First-principles data

[PBE] MoSiC2 (R3m): lattice constant a = 3.113 Å, lattice constant c = 16.77 Å
[PBE] ordered Hf0.5Zr0.5Si, (100) film, roughly 11 angstroms thick, using the ordered phase's crystallographic axes: lattice constant a = 3.801 Å, lattice constant b = 6.960 Å, mean distance to the nearest neighbour = 2.623 Å, height between the outermost atoms = 9.098 Å
[r²SCAN] Al2PAs (Pm): lattice constant a = 6.825 Å, lattice constant b = 3.941 Å, lattice constant c = 9.649 Å
[PBE] GaO3Sc (R3c): lattice constant a = 5.229 Å, lattice constant c = 13.96 Å
[PBE] VN (P63/mmc): lattice constant a = 2.754 Å, lattice constant c = 5.303 Å, density = 6.194 g/cm³, mean distance to the nearest neighbour = 2.070 Å, shortest distance between two atoms = 2.070 Å; vs measured: VN (face-centred cubic, Fm-3m): density = 6.13 g/cm³
[PBE] ordered Sn0.2Si0.3Ge0.5 (Cm), Bi_Sn defect (site 2 of 2), substitution level 1/6: lattice constant a = 7.200 Å, lattice constant b = 4.150 Å, lattice constant c = 17.17 Å, mean distance from the doped site to its 4 nearest neighbours = 2.744 Å, change in volume per atom = 1.385 %
[r²SCAN] tungsten mononitride (WN) (P3m1): lattice constant a = 2.899 Å, lattice constant c = 6.422 Å
[r2SCAN+D3(BJ)] WMoS2Se2 (P3m1): lattice constant a = 3.234 Å, lattice constant c = 25.38 Å
[PBE] Al3CuNi (P3m1), Ag_Ni defect, substitution level 1/6: lattice constant a = 4.143 Å, lattice constant c = 4.957 Å, mean distance from the doped site to its 11 nearest neighbours = 2.679 Å, change in volume per atom = 2.386 %
[LDA] CuAu-ordered Al0.5Ga0.5N: lattice constant a = 3.120 Å, lattice constant c = 4.391 Å
[PBEsol] gallium(III) arsenide (GaAs) (I-4m2), with -3% equibiaxial strain applied parallel to (001): lattice constant a = 3.883 Å, lattice constant c = 5.873 Å
[r²SCAN] GeSiSn (Pmm2): lattice constant a = 4.139 Å, lattice constant b = 4.170 Å, lattice constant c = 17.75 Å
[r²SCAN] AsBeNa (P63/mmc), B_Be defect, substitution level 1/8: lattice constant a = 3.770 Å, lattice constant c = 8.961 Å, mean distance from the doped site to its 3 nearest neighbours = 2.112 Å, change in volume per atom = -1.378 %
[PBE] Li2O7P2Pd (Imma): lattice constant a = 6.501 Å, lattice constant b = 13.17 Å, lattice constant c = 7.320 Å; vs measured: a = 12.586, b = 7.495, c = 5.812 Å (powder XRD, on the paper's own axes)
[PBEsol] BeCuIrLi (F-43m), Ni_Ir defect, Ni doping level: 12.5%: lattice constant a = 5.508 Å, mean distance from the doped site to its 8 nearest neighbours = 2.370 Å, change in volume per atom = -0.603 %
[PBE+D3(BJ)] Mo2O11TaV (R3m): lattice constant a = 5.554 Å, lattice constant c = 25.04 Å, density = 4.467 g/cm³, mean distance to the nearest neighbour = 1.781 Å, mean distance from Mo to its 4 nearest neighbours = 1.772 Å
[LDA] Y2O3 (R-3c): lattice constant a = 5.710 Å, lattice constant c = 14.78 Å
[r²SCAN] BaO6Te2 (Cmcm): lattice constant a = 5.598 Å, lattice constant b = 12.87 Å, lattice constant c = 7.363 Å, density = 6.117 g/cm³, mean distance to the nearest neighbour = 2.008 Å, mean distance from Ba to its 10 nearest neighbours = 2.987 Å
[PBE] Al4CuRh (I422): lattice constant a = 6.048 Å, lattice constant c = 5.043 Å, density = 4.940 g/cm³, mean distance to the nearest neighbour = 2.568 Å, shortest distance between two atoms = 2.521 Å
[LDA] Al2C3Ti5 MAX phase: lattice constant a = 3.023 Å, lattice constant c = 47.78 Å; vs measured: a = 3.064, c = 48.23 Å (powder, X-ray diffraction)
[r²SCAN] CdMg2O4Zn (Cm): lattice constant a = 20.26 Å, lattice constant b = 3.080 Å, lattice constant c = 5.385 Å
[PBEsol] Ba2CaF6 (P-3m1): lattice constant a = 4.208 Å, lattice constant c = 10.18 Å, density = 4.559 g/cm³, mean distance to the nearest neighbour = 2.477 Å, shortest distance between two atoms = 2.274 Å
[PBE+D3(BJ)] NbWSe3Te (P3m1): lattice constant a = 3.389 Å, lattice constant c = 13.01 Å
[PBEsol] defect chalcopyrite mercury gallium telluride, Ge_Ga defect (site 1 of 2), substitution level 1/10: lattice constant a = 6.103 Å, lattice constant c = 11.81 Å, mean distance from the doped site to its 4 nearest neighbours = 2.694 Å, change in volume per atom = 0.348 %